LDA predicts that Pt5Ge2Si3 (space group C2/m) (remark: doubtful: it includes the strain energy of another functional's geometry) has a ΔE_f of -0.37 eV atom⁻¹. PBEsol predicts that Mo4HgPb (space group C2/m) (at 12 GPa) has a lattice parameter along the a axis of 9.730 Å, a cell length b of 3.273 Å, a c-axis lattice parameter of 6.512 Å, a ρ of 13.45 g/cm^3, a nearest-neighbor distance averaged over all atoms of 2.695 Å and a smallest first-neighbour distance of mercury of 2.839 Å. PBE gives AlBN2 (space group P3m1) (at 20 GPa) an electron band mass of 0.66 m₀. In experiments on unstrained CuScO2 (P63/mmc), the volume is 12.78 Å³/atom (200 K, diffraction). PET-OMat-S (machine-learned potential) gives 2H-CuScO2 (space group P63/mmc) (ε_biax = -2% in the (0001) plane) a cell volume per atom of 12.7 Å^3/atom. PBEsol predicts that CdZn3O4 (space group Imm2) has a ρ of 6.259 g/cm^3, a nearest-neighbor distance averaged over all atoms of 2.014 Å, a lattice parameter along the a axis of 3.506 Å, a cell length b of 9.117 Å, a c-axis lattice parameter of 6.185 Å and an average distance from the Cd site to its 5 nearest neighbors of 2.223 Å. PBEsol predicts that thortveitite-type In2Ge2O7 (space group C2/m) (+2.4% uniaxial strain along [001], other dimensions held) has a nearest-neighbor distance averaged over all atoms of 1.833 Å, a smallest first-neighbour distance of indium of 2.135 Å and a longest center-to-vertex distance in the In coordination polyhedron of 2.232 Å. SevenNet-l3i5 (machine-learned potential) gives NaSr2NbS6 (space group Fm-3m) a ΔE_f of -1.03 eV atom⁻¹. HSE06@PBE gives a free-standing 2D crystal of Sn2AsPCl2 a calculated lowest direct bandgap of 2.324 eV.